Computed values

When ordered Li₂AuSi₀.₅Sn₀.₅ [R3m, #160] is calculated with PBEsol, the computed VBM–CBM gap is 0.0 eV.

When MoHfO₅ [Pm, #6] ((001) biaxial strain, ε = +0.75%) is calculated with PBEsol, the first-shell O bond distance (max.) is 2.157 Å and the εzz (z normal to the (001) plane) is -0.328 %.

When cubic SbK3 [Fm-3m] is calculated with PBE+D3(BJ), the computed VBM–CBM gap is 1.0 eV. Experiment gives it a band gap of 1.4 eV (cubic, p-type photocathode).

When L12 Ni3Mn [Pm-3m] is calculated with r²SCAN, the density of states N(E) averaged over approximately EF ± 0.2 eV is 0.466 states/eV per atom, the spin polarization near the Fermi level is -29.47 % and the maximum local spin moment is 3.542 μB. As measured, it has an ordered moment of 3.18 μB (for Mn, ordered alloy, average Mn moment).

When Pd3Au3Al2 [R-3m] is calculated with rev-vdW-DF2, the density of states N(E) averaged over approximately EF ± 0.2 eV is 0.357 states/eV per atom.

We ran PBE on ordered Sn₀.₁Ge₀.₁Si₀.₈ [R3m, #160] and found that its unit-cell parameter a is 3.962 Å, its cell length c is 48.71 Å, its mass density is 3.129 g/cm³ and its avg. NN distance rNN is 2.393 Å.

When ScPbO₃ [Pm3̄m, #221] is calculated with PBEsol (remark: doubtful), the density of states N(E) averaged over approximately EF ± 0.4 eV is 0.807 states/eV per atom.

When Hf₂ScKO₆ [Amm2, #38] is calculated with LAK, the computed direct band gap is 4.176 eV.

We ran PBEsol on D019 GaTi₃ [P6₃/mmc, #194] ((0001) biaxial strain, ε = +0.75%) and found that its εzz (z normal to the (0001) plane) is -0.433 %.

When SnZrPb₂O₆ [Fm3̄m, #225] (P = 5 GPa) is calculated with PET-MAD-S 1.6 (machine-learned potential), the mean atomic volume is 14 Å³/atom.

We ran GW (G0W0@PBEsol) on CrO₃ [Ama2, #40] ((010) biaxial strain, ε = +1.6%) and found that its computed VBM–CBM gap is 4.0 eV. In experiments on unstrained CrO3 (Ama2), the optical gap is 2.0 eV.

When B1 YSb (at the lattice parameters of YBi) is calculated with PBE, the density of states N(E) averaged over approximately EF ± 0.2 eV is 0.140 states/eV per atom, the shear modulus (VRH average) is 31.70 GPa, the E_VRH is 77.95 GPa, the c11 is 112.7 GPa, the c12 is 15.73 GPa and the c44 is 23.70 GPa.

When WGeSi [P4mm] is calculated with MACE-MPA-0 (machine-learned potential), the ΔHf is -0.1 eV atom⁻¹.

We ran r²SCAN on AgCl [P6₃/mmc, #194] and found that its mean atomic volume is 25 Å³/atom. When AgCl (Fm-3m) is measured, the volume is 21.33 Å³/atom (diffraction).

When KAs₄O₆Br [P6/mmm, #191] (at the lattice parameters of KAs₄O₆Cl) is calculated with r²SCAN, the computed VBM–CBM gap is 3.3 eV.

When CdMnO2 [C2/m] (+0.8% uniaxial strain along [100]) is calculated with PET-OMat-S (machine-learned potential) (remark: doubtful), the ΔE vs. the undeformed cell is 0.305 meV per atom and the tension-positive uniaxial stress is 1.030 GPa.

We ran PET-MAD-S 1.6+D3(BJ) (machine-learned potential) on InB₇N₈ [Cm, #8] and found that its bulk modulus B0 is 73 GPa.

We ran PBEsol on cubic perovskite LaScO₃ [Pm3̄m, #221] (at the lattice parameters of ScInO₃) and found that its Poisson's ratio (Hill) is 0.268, its longitudinal acoustic velocity (polycrystalline average) is 7.261 km/s, its isotropic aggregate VS is 4.088 km/s and its θD from elastic constants is 577.3 K.

When BiCo6InN2 [P4/mmm] is calculated with PBEsol, the ΔHf is 0.0 eV atom⁻¹.

When MgSiO₃ [C2/m, #12] (uniaxial [010] strain of +2.25%) is calculated with PBE, the ΔE vs. the undeformed cell is 4.836 meV per atom and the tension-positive uniaxial stress is 6.561 GPa.

We ran SCAN on TiHf₂C₃ [P2/m, #10] ((001) biaxial strain, ε = -3.6%) (remark: doubtful: it includes the strain energy of another functional's geometry) and found that its ΔE vs. the undeformed cell is 66.00 meV per atom.

When Zn [R3̄m, #166] is calculated with PBEsol, the mean atomic volume is 14 Å³/atom. As measured, Zn (P63/mmc) has a volume of 15.21 Å³/atom (diffraction).

When zinc-blende GaN [F4̄3m, #216] ((001) biaxial strain, ε = +1.5%) is calculated with Tersoff (force field), the ΔE vs. the undeformed cell is 4.038 meV per atom and the mean biaxial stress (tension positive) is 3.767 GPa.

When AlGaAuSb₃ [Imm2, #44] is calculated with SevenNet-0 (machine-learned potential), the mean atomic volume is 30 Å³/atom.

When HfTiC2 [P-6m2] is calculated with PBEsol, the lowest optical-branch frequency at the BZ center (negative for an imaginary mode) is 244.0 cm-1.

When Sr5Zr3Si8 [C2] is calculated with SevenNet-0 (machine-learned potential), the lowest optical-branch frequency at the BZ center (negative for an imaginary mode) is 71.55 cm-1.

When ordered Sn₀.₅Si₀.₅O₂ [F4̄3m, #216] is calculated with PBEsol (remark: without LO-TO splitting), the top zone-centre optical mode is 1080 cm-1.

We ran PBE+U on PbSrTi2O6 [P4mm] (remark: doubtful) and found that its hole effective mass (harmonic mean over directions) is 1.496 mₑ.

We ran PBE+U on AgMnHf2F11 [C2/m] and found that its ΔHf is -3.6 eV atom⁻¹.

When Ga₃Ni₂ [P3̄m1, #164] is calculated with PBE, the ΔHf is -0.4 eV atom⁻¹.

We ran SevenNet-l3i5 (machine-learned potential) on HfSi5C5Sn [P3m1] and found that its mean atomic volume is 13 Å³/atom.

We ran PET-OMAD-S+D3(BJ) (machine-learned potential) on Sn₃S₅Se [P3m1, #156] (uniaxial [112̄0] strain of +2%) and found that its mean atomic volume is 22 Å³/atom.